When CrNi7 (P4/mmm, no. 123) is calculated with PET-OMat-S (machine-learned potential), the enthalpy of formation is 0.0 eV per atom. When Fe5Pt4Co (P4/mmm, no. 123) is calculated with HSE06, the magnetic moment per atom is 2.0 μB per atom. When VWIr10 (Imm2, no. 44) is calculated with r2SCAN, the calculated E_gap is 0.0 eV. We ran r2SCAN on KMg4PAs2 (P4/mmm) (at 3 GPa) and found that its average volume per atom is 23 Å3/atom. We ran r2SCAN on Hf3ZrPd4Ge4 (Cm, no. 8) and found that its a-axis lattice constant is 15.21 Å, its unit-cell edge length b is 4.275 Å, its unit cell dimension c is 7.401 Å, its mass density is 10.61 g/cm^3, its avg. NN distance rNN is 2.613 Å and its conventional-cell β is 119.1 °. We ran PBEsol on Co2FeSi (Fm-3m, no. 225) (applied [001]–[110] shear of +5.4%) and found that its avg. NN distance rNN is 2.337 Å, its min. Co–1NN distance is 2.333 Å and its maximum first-shell bond length around cobalt is 2.472 Å. We ran r2SCAN on Pt5Cu7 (Cm, no. 8) ((001) plane strained biaxially by +3%) and found that its maximum first-shell bond length around platinum is 2.797 Å and its ε⊥ (normal to the (001) plane) is -4.561 %. We ran PBEsol on triiron aluminide (I4/mmm, no. 139) (biaxially strained by -3% in the (001) plane, cell otherwise fixed) (remark: doubtful) and found that its strain energy is 26.28 meV per atom. We ran r2SCAN+D3(BJ) on Na2H11PO8 (Pmn21, no. 31) (+3% uniaxial strain parallel to [100]) and found that its a-axis lattice constant is 7.274 Å, its unit-cell edge length b is 6.340 Å, its unit cell dimension c is 8.927 Å, its mass density is 1.743 g/cm^3, its avg. NN distance rNN is 1.216 Å and its min. H–1NN distance is 0.976 Å. As measured, Na2H11PO8 (Pmn21) has a = 7.19, b = 6.447, c = 9.23 Å (diffraction, on the paper's own axes). We ran PET-OMat-S (machine-learned potential) on Ni5Ag4 (I4/mmm) and found that its c44 is 66.99 GPa, its νH is 0.343, its longitudinal wave velocity of the polycrystalline aggregate is 4.433 km/s, its shear sound speed (polycrystalline) is 2.166 km/s and its θD from elastic constants is 301.9 K. We ran MACE-MPA-0 (machine-learned potential) on Ba4As2O (I4mm, no. 107) and found that its Hill-averaged shear modulus GH is 17.59 GPa, its Young's modulus E in the Hill approximation is 45.03 GPa, its c11 is 64.82 GPa, its c12 is 20.60 GPa, its c13 is 19.39 GPa and its c33 is 59.55 GPa. We ran PBEsol on HfZrAg (I4mm, no. 107) and found that its θD from elastic constants is 267.9 K. We ran rMS-RPBEl on Ag4AlSnSb2 (P-4m2, no. 115) and found that its DOS within ~0.2 eV of EF is 0.339 states/eV per atom. When Ga10N8AsP (C222, no. 21) is calculated with PET-MAD-S 1.6 (machine-learned potential), the θD from elastic constants is 506.8 K. When FeCo4Ga3 (R-3m, no. 166) ((0001) plane strained biaxially by -3%) is calculated with PBEsol, the magnetic moment per atom is 0.6 μB per atom. We ran r2SCAN+D3(BJ) on ZrSn2S4Se2 (Cm, no. 8) and found that its hole effective mass (harmonic mean over directions) is 0.451 m_0. We ran HSE06 on TlYbSe2 (P63/mmc) (on the lattice of CsYbSe2) (remark: 4f levels left out) and found that its calculated direct gap Eg,dir is 2.830 eV and its hole effective mass (harmonic mean over directions) is 0.333 m_0. When PdTl2F6 (P-3m1) is calculated with PBEsol, the electron band mass is 2.74 m_0. When brookite titanium(IV) oxide is calculated with GFN1-xTB (tight binding), the average volume per atom is 10 Å3/atom. Experimentally, it has a volume of 10.72 Å³/atom (diffraction). When YFeCo (Imma, no. 74) is calculated with GAM (remark: doubtful: it includes the strain energy of another functional's geometry), the enthalpy of formation is 0.0 eV per atom. When ScRhGe (P-62m, no. 189) (uniaxial strain ∥ [11-20]: +1.6%, transverse dimensions constant) is calculated with r2SCAN, the avg. NN distance rNN is 2.621 Å, the min. Rh–1NN distance is 2.521 Å and the maximum first-shell bond length around rhodium is 3.132 Å. When FeBiTe (P21/c) is calculated with AM05 (remark: doubtful: it includes the strain energy of another functional's geometry), the enthalpy of formation is -0.1 eV per atom. When CoAg2Sb8 (P-1, no. 2) (cell parameters taken from CoNi2Sb8) is calculated with LDA (VWN), the calculated E_gap is 0.0 eV. We ran PBEsol on Pd5AuIn4 (Immm, no. 71) and found that its enthalpy of formation is -0.4 eV per atom. When Zr12ScAl5N6 (P-62m, no. 189) is calculated with PET-OMat-S (machine-learned potential), the enthalpy of formation is -1.1 eV per atom. When CsHgInCl6 (P312, no. 149) is calculated with TASK, the electron band mass is 1.81 m_0. When AgRu (R-3m) is calculated with vdW-DF2, the average volume per atom is 17 Å3/atom. We ran r2SCAN on Ag2Co2TeO6 (C2/m, no. 12) and found that its a-axis lattice constant is 5.328 Å, its unit-cell edge length b is 9.176 Å, its mass density is 6.075 g/cm^3, its avg. NN distance rNN is 1.995 Å and its conventional-cell β is 99.62 °. When KAgHgS2 (C2/m, no. 12) is calculated with SevenNet-l3i5 (machine-learned potential) (remark: without LO-TO splitting), the highest optical phonon frequency at Γ is 273 cm^-1. When barium orthovanadate (C2/m, no. 12) is calculated with PBEsol (remark: doubtful: it relaxed to a cell whose proportions differ from the given one's by over 8%), the enthalpy of formation is -3.0 eV per atom. We ran SOGGA11-X on Si5Ge6C (P3m1, no. 156) (-1.5% uniaxial strain parallel to [0001]) (remark: doubtful) and found that its calculated E_gap is 0.8 eV. We ran PBEsol on KB3S5 (P1, no. 1) (remark: doubtful) and found that its hole effective mass (harmonic mean over directions) is 4.204 m_0.